Computed values

Crystal, Symmetry, experimental value, Method, Result
Na3Mg2SbS6, C2/m, -, r²SCAN+rVV10, modulus of rigidity (G) 36 GPa; tensile modulus 87 GPa
AlPS4, "P-42c, no. 112", -, "diffusion Monte Carlo on cohesion (with LDA's fixed nodes, against r²SCAN+rVV10)", DMC correction to E_coh -0.12 eV atom⁻¹
Heusler SnNi2Mg, -, volume = 14.17 Å³/atom (diffraction), r²SCAN, volume 14.2 Å³/atom
Zn5Hf3 (310) surface, "Cmcm, no. 63", -, r²SCAN, γ_surf 1.85 J/m²
AlGaAsP, "Cc, no. 9", -, AFQMC on cohesion (against r²SCAN), auxiliary-field quantum Monte Carlo correction to the cohesive energy 0.07 eV atom⁻¹
Ga2Cu13, "P-1, no. 2", -, r²SCAN, net spin moment 0.00 Bohr magnetons per atom
BaTiP2O8, "P-3m1, no. 164", -, r²SCAN, net spin moment 0.00 Bohr magnetons per atom
BaTeO3, "P21/m, no. 11", "band gap = 3.7 eV (powder, diffuse reflectance)", HSE, theoretical E_gap 3.85 eV